With r²SCAN, we obtain for La$_{2}$CuZnN (P4/mmm, no. 123) a formation enthalpy of -0.6 eV atom⁻¹.

With GGA-PBEsol, we obtain for AgAcPb$_{2}$Se$_{4}$ (I4/mmm, no. 139) a direction-averaged hole mass m$_{h}$ (harmonic mean) of 0.102 mₑ, a Voigt–Reuss–Hill shear modulus of 22.34 GPa, a Hill-averaged Young's modulus of 59.16 GPa, a C$_{11}$ of 133.5 GPa and a C$_{12}$ of 18.01 GPa.

With r²SCAN+SOC, we obtain for ZrTa$_{2}$C (Cmmm, no. 65) an average volume per atom of 16 Å^3/atom.

Calculations on SrCuSeF (P4/nmm, no. 129) (+2% uniaxial strain parallel to [110]) with WC yield an average volume per atom of 18 Å^3/atom. In the lab, unstrained SrCuSeF (P4/nmm) shows a volume of 18.25 Å³/atom (diffraction).

Calculations on IrNiIn$_{4}$ (P4/mmm, no. 123) with HISS yield a N(E) within ~0.2 eV of E$_{F}$ of 0.364 states/eV per atom.

With PET-OMat-S (machine-learned potential), we obtain for AlInGa2N2As2 (Pm, monoclinic) (+4.5% biaxial strain in (001), no Poisson relaxation) a strain energy of 44.96 meV atom⁻¹ and an average in-plane stress (tensile positive) of 8.143 GPa.

Calculations on KN$_{3}$ (P4/mmm, no. 123) (cell parameters taken from RbN$_{3}$) with r²SCAN yield a theoretical energy band gap of 4.1 eV.

Calculations on BaCa (Cmmm, no. 65) with WC yield a formation enthalpy of 0.0 eV atom⁻¹.